First-principles data

compound; space group; system; method; result; experiment
wurtzite ZnO; -; +3.6% shear strain between [1-100] and [11-20]; hybrid DFT (HSE06); calculated direct band gap 2.450 eV; unstrained ZnO (P63mc): band gap 3.44 eV
ScTeH; P-6m2; -; PBE0; "calculated direct band gap 1.826 eV; Voigt–Reuss–Hill shear modulus 59.93 GPa; Young's modulus (Voigt–Reuss–Hill average) 145.0 GPa; C11 151.8 GPa; C12 49.00 GPa; C13 44.87 GPa"; -
BN; F-43m; +2% uniaxial strain along [001], other dimensions held; hybrid DFT (HSE06); calculated direct band gap 10.30 eV; BN (hexagonal (layered), P63/mmc): smallest direct gap 6.42 eV (film, 300 K, photocurrent excitation spectroscopy)
BaAg2SiS2Te2; C2; +2.4% biaxial strain in the (001) plane; AM05; calculated direct band gap 1.002 eV; -
CuYGeS4; I-4; -; hybrid DFT (HSE06); calculated direct band gap 2.084 eV; -
antiperovskite Mg3NBi; -; at 5 GPa; GLLB-SC; calculated direct band gap 2.155 eV; -
CaBiO2Cl; P2_1/m; -; hybrid DFT (HSE06); calculated direct band gap 4.944 eV; -
RbMgSbCl6; P312; -; r2SCAN0; calculated direct band gap 5.330 eV; -